Simulation summary

## high-temperature GeS2, arsenic dopant on a germanium site
the study of a defect in HSE06 (with r²SCAN+rVV10's lattice and size correction) results
HSE06 donor ionization energy: 1.70 eV
HSE06 defect acceptor level above the VBM: 2.24 eV
deepest defect level from the nearest band edge (HSE06): 1.70 eV

## Co8Ga (I4/mmm), j: 1.1, double counting: fixed, kelvin: 600
r²SCAN+DMFT at 600 K with J = 1.1 eV and a fixed double counting results
magnetic-ion share of the DMFT DOS at the gap edge where that share is smaller (0 if gapless or if a wide band sets the gap): 0.00 %

## GaAl7Te16O44 (P1)
r²SCANh results
ΔH_f: -1.68 eV per atom

## Th5Ru19P12 (P-62m)
DFT (r2SCAN) results
B_0: 231 GPa

## Mn (Im-3m), no spin
DFT (r2SCAN) results
ΔH_f: 0.58 eV per atom
measured: Mn (β, P4332): formation enthalpy 2 kJ/mol (298 K)

## (110)-oriented KSbO3-type La3Ir3O11 surface
DFT (r2SCAN) results
remark: on the O side of (110), next to Ir and O
adsorption energy ΔE_ads of H2 dissociated into neighboring fragments, calculated with r2SCAN: -2.20 eV

## Zr2N (P4_2/mnm), neutral nitrogen-site vacancy, N-rich
DFT (r2SCAN) results
E_f: 4.27 eV

## Cu2MgP2S6 (R3)
HSE06+D3 results
average volume per atom: 18.6 A^3/atom

## hexagonal Be3N2
r²SCAN+rVV10 results
average volume per atom: 6.8 A^3/atom
measured: Be3N2 (Ia-3): volume 6.75 Å³/atom (diffraction)

## Ga4C3 (R-3m), non-spin-polarized
DFT (r2SCAN) results
ΔH_f: 0.46 eV per atom

## Sn2P2S6 (R-3), (0001) surface
r²SCAN+rVV10 results
electron affinity χ from a semilocal functional: 4.09 eV
depth of the valence band maximum below the vacuum level in semilocal DFT: 5.71 eV

## Tm2O2S (P-3m1)
DFT (r2SCAN) results
remark: 4f moments left out
magnetic moment: 0.00 μB/atom

## Cu2GaAlSe4 (I-4)
DFT (r2SCAN) results
electronic dielectric permittivity ε_el (r2SCAN meta-GGA): 8.09
measured: CuAl0.5Ga0.5Se2 (alloy, I-42d): electronic permittivity 5.44 (single crystal, along c, from reflectivity at 3000-4000 cm-1, infrared reflectivity)

## (11-21)-oriented HoCuIn surface (P-62m)
RPBE results
RPBE adsorption energy of COOH: -1.57 eV
RPBE adsorption energy of HCOO: -2.83 eV
ΔE_COOH* − ΔE_HCOO* calculated with RPBE: 1.262 eV

## Cu2CdSiS4 (I-42m)
hybrid DFT (HSE06) results
theoretical bandgap energy: 2.30 eV
measured: Cu2CdSiS4 (orthorhombic, Pmn21): band gap 2.45 eV

## (0001)-oriented Na6PdSn2 surface (R-3m)
DFT (LDA) results
electron work function: 2.91 eV

## Ta2MoTc (Fm-3m)
DFT (r2SCAN) results
ΔH_f: -0.39 eV per atom

## Sr2Rh2Si (C2/c)
DFT (r2SCAN) results
modulus of elasticity in shear: 24 GPa
Young's modulus E: 62 GPa

## Na2S2O7 (P-1)
DFT (r2SCAN) results
crystallographic density D_x: 2.64 g cm⁻³
E_hull (compound itself excluded from the hull): -89 meV/atom
cohesive energy per atom: 4.29 eV per atom
measured: density 2.658 g/cm³

## Ca2Mg2Zn15 (R-3m)
DFT (r2SCAN) results
ΔH_f: -0.20 eV per atom

## MoSb2O4(TeO3)2 (C2/c)
hybrid DFT (HSE06) results
theoretical smallest valence-to-conduction band separation at the same k-point: 3.50 eV

## (111)-oriented full-Heusler Na2TlSb surface
r²SCAN+rVV10 results
remark: may be polar
surface energy per unit area: 0.50 J/m2

## (001)-oriented ramsdellite TiO2 surface (Pnma)
DFT (r2SCAN) results
surface energy per unit area: 0.59 J/m2
measured: TiO2 (rutile, P42/mnm): mean surface energy 2.2 J/m² (surface enthalpy)

## Ti3Nb2C4 (C2/m)
DFT (r2SCAN) results
average volume per atom: 11.8 A^3/atom